Crystal & Symmetry & System & Method & Remark & Result & observed \\
\hline
tetragonal Ag$_{4}$AsSe$_{4}$I & I$\bar{4}$, tetragonal & - & HSE & - & computed energy band gap 1.0 eV & - \\
(110) cubic intermetallic Ta$_{3}$MnFe$_{8}$Al$_{4}$ surface & Pm$\bar{3}$m, cubic & - & r²SCAN & may be polar & surface formation energy 2.6 J m-2 & - \\
half-Heusler ZrRuTe & - & - & evGW0 & - & computed energy band gap 1.4 eV & - \\
monoclinic TiSn$_{3}$O$_{8}$ (titanium tin oxide) & Pc, monoclinic & start: r²SCAN, carriers: electrons & G0W0 from r2SCAN, with spin-orbit coupling where it matters, at 300 K & - & G0W0 electron density-of-states effective mass 0.51 m_0 & - \\
rock-salt calcium monotelluride & Fm$\bar{3}$m, cubic & - & DD-r2SCANH with spin-orbit coupling & - & smallest vertical gap relative to the band gap E$_{g}$, both from DD-r2SCANH 1.25 eV & - \\
MoAl3 & Immm & - & r²SCAN & - & formation energy from the elements -0.3 eV/atom & - \\
monoclinic nitryl fluoride & Cc, monoclinic & - & r2SCAN+rVV10 & - & volumetric mass density 2.15 g/cm³; energy above the convex hull of competing phases -139 meV/atom; cohesive energy of the solid 3.35 eV/atom & NO2F (solid): density = 1.92 g/cm³ \\
LiGaTi2O6 & R3 & - & r2SCANh & - & magnetization M 0.0 μ_B/atom & - \\
monoclinic BaCo(SO$_{4}$)$_{2}$ & C2/m, monoclinic & - & r2SCAN+U & - & maximum on-site magnetic moment 2.63 Bohr magnetons; magnetization 0.00 T; energy of the lowest non-ferromagnetic order relative to the ferromagnetic state -2 meV per magnetic atom & - \\
monoclinic Cs$_{2}$AgIn$_{3}$Te$_{6}$ (cesium silver indium telluride) & C2/c, monoclinic & - & HSE & - & computed E$_{g}$^dir 1.87 eV & - \\
orthorhombic NaCuSi (sodium copper silicide) & Pnma, orthorhombic & (101) surface plane & r²SCAN & - & work function Φ 2.3 eV & - \\
orthorhombic distrontium silicide & - & - & r²SCAN & - & formation energy from the elements -0.5 eV/atom & formation enthalpy = -119.1 kJ/mol (powder, 298 K, Knudsen effusion mass spectrometry and weight loss) \\